First-principles data

PBE predicts that Pb6S5Se (P-3m1) (+1.5% biaxial strain in the (0001) plane) has a hole mass (harmonic mean over directions) of 0.154 m_e, an energy relative to the unstrained cell of 2.881 meV/atom and a mean in-plane stress, positive in tension of 1.126 GPa. PET-MAD-S 1.6 (machine-learned potential) predicts that InSn (Cmme, No. 67) (-1.5% equibiaxial strain in (100)) has a volume of 27 Å³ per atom. Stillinger-Weber (force field) predicts that zinc-blende ZnS has a longitudinal speed of sound in a polycrystal of 5.132 km/s, a transverse speed of sound in a polycrystal of 2.307 km/s and an elastic Debye temperature of 286.6 K. In the lab, ZnS (F-43m) shows a longitudinal speed of sound of 5.38 km/s (sphalerite, isotropic polycrystal average), a transverse speed of sound of 2.56 km/s (sphalerite) and a Debye temperature of 315 K (zincblende). optB86b-vdW gives AgBSi (P63/mmc) (at 2.5 GPa) a computed band gap of 0.0 eV. PBEsol predicts that lutetium orthoniobate (Cmmm, No. 65) has a density of 7.239 g/cm³, a mean distance to the nearest neighbour of 2.010 Å, a lattice constant a of 6.829 Å, a lattice constant b of 7.000 Å, a lattice constant c of 3.185 Å and a mean distance from the Lu site to its 6 nearest neighbours of 2.191 Å. r2SCAN+SOC predicts that silver indium ditelluride (R-3m, No. 166) has a volume of 27 Å³ per atom. Experimentally, AgInTe2 (I-42d) has a volume of 33.02 Å³/atom (diffraction). PET-MAD-S 1.6 (machine-learned potential) predicts that SnGe7Si2 (R3m) has a shear modulus (Hill average) of 37.08 GPa, a Young's modulus (Hill average) of 93.01 GPa, an elastic constant C11 of 116.4 GPa, an elastic constant C12 of 39.50 GPa, an elastic constant C13 of 31.75 GPa and an elastic constant C33 of 128.8 GPa. LDA predicts that Zn2PBr (P-6m2, No. 187) has a density of states within about 0.4 eV of the Fermi level of 0.307 states/eV per atom.